Calculated properties

| formula | space group | system | method | remark | result | expt. |
|---|---|---|---|---|---|---|
| Zr4CuPdAs6 (zirconium copper palladium arsenide) | I-42m | - | PBEsol | - | average volume per atom 18.1 Å³ per atom | - |
| LaAgMgCd4 intermetallic | P4/mmm | - | r²SCAN | - | average volume per atom 25.1 Å³ per atom | - |
| Cd2SrBr6 (cadmium strontium bromide) | P-62m | - | PET-MAD-S 1.6 (machine-learned potential) | doubtful: the cell is unstable against strain in DFT | stiffness matrix element C11 -59.45 GPa; stiffness matrix element C12 147.2 GPa; stiffness matrix element C13 18.39 GPa; stiffness matrix element C33 32.52 GPa; stiffness matrix element C44 9.86 GPa | - |
| ordered Mg0.75Hg0.25Te | P-43m | - | r²SCAN+D4 | - | average volume per atom 33.7 Å³ per atom | - |
| Fe4Pd5 intermetallic | I4/mmm | - | PBEsol | doubtful: the cell is unstable against strain in DFT | stiffness matrix element C11 167.2 GPa; stiffness matrix element C12 251.6 GPa; stiffness matrix element C13 169.8 GPa; stiffness matrix element C33 228.2 GPa; stiffness matrix element C44 77.42 GPa | - |
| RbMgAs (rubidium magnesium arsenide) | P4/nmm | - | r²SCAN | - | ΔHf -0.83 eV atom⁻¹ | - |
| TaMo2WN2 (tantalum molybdenum tungsten nitride) | P4mm | - | PBEsol | - | DOS within ~0.4 eV of EF 0.335 states/eV per atom; frequency of the highest optical mode at Γ in the computed cell 616.5 1/cm | - |
| Zr6WPt intermetallic | I4/mmm | - | r²SCAN+D3(BJ)+SOC | - | ΔHf -0.20 eV atom⁻¹ | - |
| Y2PbSnO6 (yttrium lead tin oxide) | R-3 | - | TM | - | electron effective mass 1.15 m_e | - |
| LiAlO2 | I-42d | - | HSE06 | - | calculated band-gap energy 6.96 eV | - |
| Rb2CaPbO4 (rubidium calcium lead oxide) | P2/m | - | HLE17 | - | electron effective mass 0.49 m_e | - |
| TiV2Ru | F-43m | - | PBEsol | - | bulk modulus 214 GPa | - |
| Mg6CuGa2 | P-62m | - | PET-OMat-S (machine-learned potential) | - | lowest ω_opt(Γ) (< 0 if imaginary) 69.41 1/cm | - |
| TaTi3C2Si2 | Pmm2 | - | r²SCAN+SOC | - | DOS within ~0.2 eV of EF 0.537 states/eV per atom | - |
| LiTaOsPb | F-43m | - | WC | - | calculated minimum vertical band gap 1.433 eV | - |
| ordered Ba2Sb0.5As0.5 | P4/mmm | with the lattice vectors of Sr4SbAs | HSE12 | - | calculated band-gap energy 0.00 eV | - |
| PdNi2In intermetallic | P4/mmm | - | MACE-MPA-0 (machine-learned potential) | - | G_Hill 58.25 GPa; Hill-averaged Young's modulus 153.4 GPa; stiffness matrix element C11 190.5 GPa; stiffness matrix element C12 118.3 GPa; stiffness matrix element C13 114.9 GPa; stiffness matrix element C33 177.8 GPa | - |
| YHf2N3 (yttrium hafnium nitride) | P-3m1 | - | HISS | - | DOS within ~0.2 eV of EF 0.193 states/eV per atom | - |
| MnCoP4 (manganese cobalt phosphide) | P2/m | - | SevenNet-l3i5 (machine-learned potential) | without LO-TO splitting | highest optical phonon frequency at Γ 398 1/cm | - |
| AuCu intermetallic | Pmmn | - | HSE06 | doubtful: it relaxed to a cell whose proportions differ from the given one's by over 8% | average volume per atom 15.0 Å³ per atom | AuCu (P4/mmm): volume = 14.39 Å³/atom (diffraction) |
| MgSn2HgSe4 (magnesium tin mercury selenide) | P2/m | - | PBEsol | - | DOS within ~0.2 eV of EF 0.225 states/eV per atom; G_Hill 19.72 GPa; Hill-averaged Young's modulus 53.39 GPa; Poisson's ratio νH in the Hill approximation 0.354; aggregate compressional wave velocity VP 3.605 km/s; vt (polycrystal) 1.714 km/s | - |
| lanthanum copper oxyselenide (LaCuOSe) | P4/nmm | - | HSE06 | - | average volume per atom 18.2 Å³ per atom | volume = 18.19 Å³/atom (diffraction) |
| hafnium monosilicide (HfSi) | Cmcm | - | r²SCAN | without LO-TO splitting | highest optical phonon frequency at Γ 418 1/cm | - |
| CoPtF6 (cobalt platinum fluoride) | R-3 | (10-10) in-plane biaxial strain of +0.8% | PBEsol+DMFT | - | largest long-lived d-shell local moment in the paramagnetic state 2.923 μ_B; instantaneous d-shell moment (maximum over sites) 2.939 μ_B | - |